Calculated properties

crystal  space group  measured  theory  volume [Å³/atom]
ScHfCu  P4/nmm  -  PBEsol  18.6
Cd3ZnSTe3  Amm2  -  r2SCAN  30.7
LaAlO3  P21/m  LaAlO3 (Pm-3m): volume = 11.11 Å³/atom (diffraction)  MACE-MPA-0+D3(BJ) (machine-learned potential)  14.0
ε-FeSi-type NiSi  -  NiSi (Pnma): volume = 12.10 Å³/atom (diffraction)  PBEsol  11.2
CsKC2  Pnma  -  PBEsol  26.3
Ru2PtNi  R3m  -  PBEsol  13.2
Ru2PdNiSiGe3  Cm  -  PET-OMat-S (machine-learned potential)  14.7
Re4FeSi3  I4/mcm  -  MACE-MPA-0 (machine-learned potential)  13.0
CuAlSe2  P42/m  CuAlSe2 (I-42d): volume = 21.54 Å³/atom (diffraction)  PBEsol  24.7
WNi6Cu5  Cmmm  -  r2SCAN  11.3
HfPdCuGa  F-43m  -  r²SCAN+SOC  15.4
TiWCo6Al4  Pmmm  -  PET-OMat-S (machine-learned potential)  12.3
Hf2MoZn2  Cmmm  -  PET-MAD-S 1.6 (machine-learned potential)  17.6
Li4Rh2AlGa  P-4m2  -  PET-OMAD-S (machine-learned potential)  13.0
TiMn4Al  F-43m  -  PBEsol  11.9
Zr4Rh4Sb3As  P-43m  -  PET-MAD-S 1.6 (machine-learned potential)  20.3
La2Ni3Ge  P-6m2  -  PET-OMat-S (machine-learned potential)  20.2
BeZnS2  Cm  -  PET-OMat-S (machine-learned potential)  17.1
Hf4Zr2AlAs2  Amm2  -  PET-OMat-S (machine-learned potential)  19.9
Fe3Co2Ni3  P4mm  -  r2SCAN  11.1
MgCdSTe  Pmc21  -  HSE06  28.9
Ba3SrCd4Sb4Br4  Pm  -  PBEsol  33.0
Y3AlInN5  Imm2  -  SevenNet-0 (machine-learned potential)  13.4
ScZrCo2  Fm-3m  -  HSE06  16.6
PtSeS  P2/m  -  HSE06+D3  20.5
InAlAsSb  P3m1  -  CHGNet 0.3.0 (machine-learned potential)  29.4
CaIr2In7  I4/mmm  -  MACE-MPA-0 (machine-learned potential)  23.6
Ti8Fe3CoIn4  P1  -  PET-OMat-S (machine-learned potential)  16.9
YbHg2  P6/mmm  YbHg2 (P-3m1): volume = 24.45 Å³/atom (diffraction)  PBEsol  23.3
TiMo8  I4/mmm  -  PBEsol  15.3
Mg2Pb2Se3Te  P1  -  PET-MAD-S 1.6 (machine-learned potential)  27.0
Mg2Zn2S3Se  Amm2  -  MACE-MPA-0 (machine-learned potential)  22.6